LDA run on IrSnPb [P4/nmm], 1/1 superlattice finished: volume = 22 Å3/atom
LDA run on Ca2SnPbAsP [P4mm], 1/1 superlattice finished: volume = 25 Å3/atom
rVV10 run on ordered Ta0.5Nb0.5SeS [Cm], 1/1 superlattice finished: volume = 22 Å3/atom
HSE06 run on Li3AgH4Se2S2 [P2], 2/2 superlattice finished: volume = 18 Å3/atom
PBEsol run on ZnGaPO [Pmc21] finished: volume = 16 Å3/atom
rMS-RPBEl run on BaPdRuSiGe [C222], 1 + 1 superlattice finished: volume = 21 Å3/atom
PBEsol run on Sc6Ru4FeCo [P4/mmm], 2 + 2 superlattice finished: volume = 16 Å3/atom
EAM (force field) run on Co4CuAg [P4/mmm], 1/1 superlattice finished: volume = 12 Å3/atom
vdW-DF2 run on ordered Hf0.5Ti0.5CoB3 [C2/m], 2/2 superlattice finished: volume = 9 Å3/atom
r2SCAN run on Cr2CoB2 [Immm] finished: volume = 9 Å3/atom
PBEsol run on TlInSb4 [P6/mmm], 2/2 superlattice finished: volume = 27 Å3/atom
SevenNet-l3i5 (machine-learned potential) run on Ag5Sn [Cmmm] finished: volume = 19 Å3/atom
optB88-vdW run on CuInTe2 [Pmn21] finished: volume = 32 Å3/atom; vs measured: CuInTe2 (I-42d): volume 29.33 Å³/atom (diffraction)
r2SCAN run on MgPtGa [P63/mmc] finished: volume = 16 Å3/atom
r2SCAN run on La4MgAgPb2 [P4/mmm], 1/1 superlattice finished: volume = 31 Å3/atom
MACE-MPA-0 (machine-learned potential) run on CaYS2 [P4/mmm] finished: volume = 22 Å3/atom